First-principles data

At the HSE12s+SOC level, the (100) surface of NbMoO4 [I-4m2] (6.0 Å film) (remark: doubtful: it includes the strain energy of another functional's geometry) shows a surface energy σ of 1.21 J/m^2.
At the r2SCAN+SOC level, a neutral Ta vacancy in Ta3Ru [Pm-3n] (32-atom cell, Ta-rich) (remark: doubtful: it includes the strain energy of another functional's geometry) shows a defect formation energy of 3.79 eV.
At the PET-OMat-S (machine-learned potential) level, a (11-20)-oriented surface of La5As4Bi [R-3m, no. 166] (6.5-Å-thick slab) shows a surface energy σ of 1.02 J/m^2.
At the PET-MAD-S 1.6 (machine-learned potential) level, WIr2Al [P4/mmm, no. 123] shows a bulk modulus B_0 of 235 GPa.
At the HSE06 level, Hg3ZnTe4 [R3m, no. 160] shows a calculated largest gap near E_F of 0.277 eV and a calculated gap between the highest occupied and lowest unoccupied levels of 0.277 eV.
At the r2SCAN level, Te substituting for Ti in TiS2 [I41/amd] (1 in 8) shows a cell parameter a of 7.051 angstrom, a unit-cell edge length c of 9.927 angstrom, a mean dopant-site bond length (CN = 6) of 2.589 angstrom and a relative change in mean atomic volume of 4.461 %.
According to AM05, Sc6Ru5Co [Immm, no. 71] has a near-Fermi-level density of states (DOS, window half-width ≈ 0.4 eV) of 0.965 states/eV per atom.
When undoped Lu2Si2O7 (C2/m) is measured, the optical gap is 7.15 eV (10 K, exciton peak in synchrotron VUV luminescence excitation). According to HSE06, the neutral O vacancy (VO) (site 2 of 4) in lutetium pyrosilicate [P4_12_12, no. 92] (calculated in a cell of 44 atoms) has a calculated largest gap near E_F of 4.049 eV and a calculated gap between the highest occupied and lowest unoccupied levels of 4.049 eV.
According to PBEsol, a neutral As antisite on the Mn site (AsMn) in ZnMnAsO [P4/nmm, no. 129] (calculated in a cell of 32 atoms) has a near-Fermi-level density of states (DOS, window half-width ≈ 0.4 eV) of 0.339 states/eV per atom, a spin polarization near the Fermi level of 11.22 %, a net spin magnetization integrated over the cell of 5.196 Bohr magnetons and a highest spin magnetic moment among all atomic sites of 3.593 Bohr magnetons.
According to HSE06+D3, LaHBr2 [P6_3/mmc, no. 194] has a cell parameter a of 4.095 angstrom, a unit-cell edge length c of 14.31 angstrom, a crystallographic density D_x of 4.790 g/cm³, a nearest-neighbor distance averaged over all atoms of 2.710 angstrom and a mean interlayer d-spacing of 7.153 angstrom.
According to MACE-MPA-0 (machine-learned potential), Ge on the Al site (GeAl) (next to 8 Al and 4 Mo) in TaTiMo2Al12 [Fmmm, no. 69] (1/24 substitution) has a substitutional energy of 0.87 eV.
At the MACE-MPA-0 (machine-learned potential) level, Pb substituting for In in In2Ga4As3Sb3 [P31m] (1 in 6) shows a substitutional energy of 0.73 eV.
At the SevenNet-l3i5 (machine-learned potential) level, Fe4AsPO11 [P1] (remark: not the ground state) shows a bulk modulus B_0 of 107 GPa.
When the (111) surface of Pd (Fm-3m) is measured, the work function is 5.55 eV ((111) face). According to LDA, a (111)-oriented surface of palladium [Fm-3m, no. 225] (8.9-Å-thick slab) has a work function of 5.70 eV.
According to PBEsol, a (110)-oriented surface of VW3 [Fm-3m, no. 225] (6.6-Å-thick slab) has a calculated energy gap of 0.00 eV.
According to TM, a (010)-oriented surface of ScWN3 [P2_1/m, no. 11] (3.5-Å-thick slab) has an electron affinity χ of 2.87 eV.
According to OFR2, LaPdCuSn2 [P4/nmm] has a calculated energy gap of 0.00 eV.
According to r2SCAN, RbMgSb [P4/nmm, no. 129] has a harmonic average of the effective mass of holes over crystal directions of 0.533 m0.
According to r2SCAN, a (11-20)-oriented surface of La2GaAl2Ge [P-6m2, no. 187] (6.5-Å-thick slab) has a surface energy σ of 1.25 J/m^2.
According to r2SCAN, Pb on the Ge site (PbGe) (site 3 of 3) in K2Cu3Ge5O14 [P-1, no. 2] (1/5 substitution) has a net spin magnetization integrated over the cell of 3 Bohr magnetons and a highest spin magnetic moment among all atomic sites of 0.684 Bohr magnetons.
According to r2SCAN, Si on the Sb site (SiSb) in Pd2InSb [P-6m2, no. 187] (1/8 substitution) has a substitutional energy of 0.44 eV.
According to r2SCAN+SOC, Ti3W4 [R-3m] has a near-Fermi-level density of states (DOS, window half-width ≈ 0.2 eV) of 0.989 states/eV per atom.
According to LDA, ZrTe2S [P21/m] has a formation enthalpy of -0.99 eV atom⁻¹.
According to HSE06, WCo2Pt [I-4m2] (remark: doubtful: it includes the strain energy of another functional's geometry) has a formation enthalpy of -0.13 eV atom⁻¹.